PBEsol gives PtPd5V2 [I4/mmm] (remark: not the ground state) a DOS within ~0.2 eV of EF of 1.135 states/eV per atom, a spin polarization ratio near the Fermi energy of 87.17 %, a Hill shear modulus of 100.9 GPa, an aggregate Young's modulus Y (VRH) of 263.0 GPa, an elastic constant C11 of 380.5 GPa and an elastic constant C12 of 115.2 GPa.
PBEsol+D3(BJ) predicts that ZnAsS3 [C2/m] (biaxial ε∥ = +1.5%, (001) plane) has a volume of 19.5 Å³ per atom.
HISS+SOC predicts that Sn2Ni2ScLa [P-3m1] has a calculated band-gap energy of 0.00 eV.
PBEsol gives Ta2AlC MAX phase [P63/mmc] (-1% biaxial strain in the (11-20) plane) a volume of 13.9 Å³ per atom.
PET-MAD-S 1.6 (machine-learned potential) gives PbCdCu2S4 [I-42m] an elastic constant C44 of 30.50 GPa, a Poisson's ratio (Voigt–Reuss–Hill average) of 0.353, a longitudinal sound velocity vl (polycrystalline) of 4.221 km s⁻¹, a transverse elastic wave velocity in the polycrystal of 2.012 km s⁻¹ and a Debye temperature from elastic wave velocities of 240.2 K.
WC predicts that AlCuRu2 [P4/mmm] has a calculated band-gap energy of 0.00 eV.
r²SCAN gives rock-salt CaO (sheared by +3.6% between the [110] and [001] axes) a lowest zone-center optical phonon frequency (negative if imaginary) of 281.0 cm-1, an ε∞ (isotropic average) of 3.526 and a mean long-wavelength refractive index of 1.878. As measured, unstrained CaO (Fm-3m) has an electronic permittivity of 3.27 and a refractive index of 1.837 (single crystal, at 589 nm, 298 K).
LDA predicts that AgRbK2OI2 [I4mm] has an elastic constant C11 of 28.07 GPa, an elastic constant C12 of 4.38 GPa, an elastic constant C13 of 12.29 GPa, an elastic constant C33 of 47.83 GPa and an elastic constant C44 of -9.32 GPa.